compound  space group  system  method  result  measured
Sr₂NiWO₆ (strontium nickel tungstate)  I4/m, #87  Nb_W, site fraction 1/4  GGA-PBEsol  length of lattice vector a 5.511 Å; length of lattice vector c 7.886 Å; average distance from the dopant site to its 6 nearest neighbors 1.974 Å; volume change per atom -0.548 %  -
NiAs-type AlP  P63/mmc  C substituting for P, under -0.5% of biaxial strain in the (0001) plane, 1 in 36  GGA-PBEsol  length of lattice vector a 3.552 Å; length of lattice vector c 5.740 Å; average distance from the dopant site to its 6 nearest neighbors 2.199 Å; volume change per atom -0.572 %  -
LaZr₃Si₄  Pm, #6  Nb_Zr (site 2 of 3), 8.33% Nb-doped, at a (001) biaxial strain of -0.75% (ordered structure's axes)  GGA-PBE  length of lattice vector a 5.474 Å; b-axis lattice constant 3.797 Å; length of lattice vector c 7.459 Å; average distance from the dopant site to its 7 nearest neighbors 2.769 Å; volume change per atom -0.670 %  -
Mg₆S₂Se₃Te  P3m1, #156  P_S (site 1 of 2), site fraction 1/6  GGA-PBEsol  length of lattice vector a 4.192 Å; length of lattice vector c 20.50 Å; average distance from the dopant site to its 4 nearest neighbors 2.509 Å; volume change per atom 0.164 %  -
WNbSe₃Te  P3m1, #156  -  rev-vdW-DF2  length of lattice vector a 3.436 Å; length of lattice vector c 13.11 Å  -
ordered GeS₀.₂Se₀.₄Te₀.₄  Cm, #8  -  GGA-PBEsol  length of lattice vector a 7.106 Å; b-axis lattice constant 3.994 Å; length of lattice vector c 16.32 Å; mass density 5.845 g/cm^3; average nearest-neighbour interatomic distance 2.661 Å; β (conventional cell) 97.42 °  -
C (carbon)  -  P_C in a sheet, site fraction 1/32  GGA-PBEsol  length of lattice vector a 2.474 Å; out-of-plane distance between the outermost atoms 1.260 Å; average distance from the dopant site to its 3 nearest neighbors 1.752 Å; relative variation of the area per atom 1.042 %  -
In4P2AsSb  R3m  Ge substituting for In (next to 3 P and 1 Sb), 1 in 16  GGA-PBE  length of lattice vector a 4.370 Å; length of lattice vector c 42.75 Å; average distance from the dopant site to its 4 nearest neighbors 2.595 Å; volume change per atom -0.562 %  -
SnSi5C6  P3m1  Sb substituting for Sn, 1 in 4  GGA-PBEsol  length of lattice vector a 3.157 Å; length of lattice vector c 15.56 Å; average distance from the dopant site to its 4 nearest neighbors 2.067 Å; volume change per atom -0.193 %  -
Zn₂PI  P3m1, #156  -  r²SCAN  length of lattice vector a 4.053 Å; length of lattice vector c 7.357 Å; mass density 4.581 g/cm^3; average nearest-neighbour interatomic distance 2.406 Å; mean I–neighbor distance (3 nearest neighbors) 2.778 Å  -
zinc-blende HgSe  F-43m  Cl substituting for Se, 1 in 16  r²SCAN  length of lattice vector a 6.211 Å; average distance from the dopant site to its 4 nearest neighbors 2.942 Å; volume change per atom 1.344 %  -
CoCuSi2  Pmc21  Pt substituting for Co, 25% Pt  GGA-PBEsol  length of lattice vector a 3.424 Å; b-axis lattice constant 5.671 Å; length of lattice vector c 5.214 Å; average distance from the dopant site to its 6 nearest neighbors 2.443 Å; volume change per atom 4.102 %  -
ordered Sn₀.₃₇₅Si₀.₁₂₅Ge₀.₅  P-43m, #215  Al_Si, site fraction 1/4  GGA-PBEsol  length of lattice vector a 5.980 Å; average distance from the dopant site to its 4 nearest neighbors 2.506 Å; volume change per atom 0.543 %  -
ordered CdTe₀.₅S₀.₅  P-4m2, #115  P_S, site fraction 1/8  GGA-PBE  length of lattice vector a 4.429 Å; length of lattice vector c 6.308 Å; average distance from the dopant site to its 4 nearest neighbors 2.539 Å; volume change per atom -0.195 %  -
infinite-layer CaCuO₂  -  -  DFT-LDA  length of lattice vector a 3.781 Å; length of lattice vector c 3.102 Å  a = 3.85, c = 3.16 Å (tetragonal)
TaTe4  C2/c  Ti substituting for Ta, 1 in 6  GGA-PBE  length of lattice vector a 9.383 Å; b-axis lattice constant 9.391 Å; length of lattice vector c 6.935 Å; average distance from the dopant site to its 8 nearest neighbors 2.884 Å; volume change per atom 0.072 %  -
ZnCd3O4  P-43m  -  GGA-PBE  length of lattice vector a 4.999 Å  -
Pb₅Sb  R32, #155  -  GGA-PBEsol  length of lattice vector a 5.972 Å; length of lattice vector c 17.10 Å; mass density 10.92 g/cm^3; average nearest-neighbour interatomic distance 3.438 Å; shortest interatomic distance d_min 3.428 Å  -
In2TeSe  R3m  -  r2SCAN+D3(BJ)  length of lattice vector a 4.174 Å; length of lattice vector c 25.95 Å; mass density 5.551 g/cm^3; average nearest-neighbour interatomic distance 2.742 Å; average interlayer spacing 8.649 Å  -
Ga₅AlAs₆  P3m1, #156  Pb_Ga (site 5 of 5), site fraction 1/15  r²SCAN  length of lattice vector a 4.035 Å; length of lattice vector c 19.89 Å; average distance from the dopant site to its 4 nearest neighbors 2.739 Å; volume change per atom 2.696 %  -
galena (lead sulfide)  -  -  GGA-PBE  length of lattice vector a 6.013 Å  a = 5.94 Å (295 K, synchrotron X-ray powder diffraction)
Sn2S3Se  Ima2  -  GGA-PBEsol  length of lattice vector a 7.482 Å; b-axis lattice constant 10.44 Å; length of lattice vector c 7.359 Å  -
beta-bismuth monoiodide  -  -  r2SCAN+D3(BJ)  length of lattice vector a 14.91 Å; b-axis lattice constant 4.368 Å; length of lattice vector c 10.69 Å  a = 14.251, b = 4.43, c = 19.976 Å (single crystal, 300 K, single-crystal X-ray diffraction, on the paper's own axes)
ordered MgS₀.₅Se₀.₅  R3m, #160  -  r²SCAN  length of lattice vector a 4.112 Å; length of lattice vector c 40.06 Å  -
YScAlN₃  P1, #1  -  r²SCAN  length of lattice vector a 3.184 Å; b-axis lattice constant 5.529 Å; length of lattice vector c 8.405 Å  -
CuSi₂P₃  P3m1, #156  -  GGA-PBE  length of lattice vector a 3.753 Å; length of lattice vector c 9.095 Å  -
ordered Sn₀.₅Ge₀.₂₅Si₀.₂₅  Cm, #8  -  GGA-PBE  length of lattice vector a 7.520 Å; b-axis lattice constant 4.343 Å; length of lattice vector c 7.521 Å; mass density 4.849 g/cm^3; average nearest-neighbour interatomic distance 2.646 Å; mean Ge–neighbor distance (4 nearest neighbors) 2.674 Å  -
LaPt3Si  Pm  -  r²SCAN  length of lattice vector a 4.135 Å; b-axis lattice constant 4.135 Å; length of lattice vector c 5.476 Å  -
Ba2ScTaO6  P4/mmm  N substituting for O (next to 1 Ta), 1 in 24  GGA-PBE  length of lattice vector a 4.127 Å; length of lattice vector c 8.425 Å; avg. dopant–NN distance 1.956 Å; volume change per atom 0.412 %  -
LaRuSi  P4/nmm, #129  -  GGA-PBE  length of lattice vector a 4.255 Å; length of lattice vector c 7.154 Å  a = 4.211, c = 7.078 Å (diffraction)
NbSSe  Pm, #6  Bi_Nb (next to 2 S and 4 Se), dopant: Bi, 12.5%  r2SCAN+D3(BJ)  length of lattice vector a 6.013 Å; b-axis lattice constant 3.460 Å; length of lattice vector c 6.611 Å; average distance from the dopant site to its 6 nearest neighbors 2.811 Å; volume change per atom 4.363 %  -
CaCd₂As₂  P-3m1, #164  -  GGA-PBEsol  length of lattice vector a 4.370 Å; length of lattice vector c 7.082 Å; mass density 5.879 g/cm^3; average nearest-neighbour interatomic distance 2.756 Å; shortest interatomic distance d_min 2.690 Å  a = 4.391, c = 7.184 Å, density 5.74 g/cm³ (CaAl2Si2 type, X-ray density, X-ray diffraction)